Rb3NaMo2O8 (P-3m1): theory against experiment

Band gap
- experiment: 4.84 eV (optical gap, UV-vis-NIR diffuse reflectance edge)
- calculated, HSE06: 6.11 eV
- calculated, r2SCAN: 5.00 eV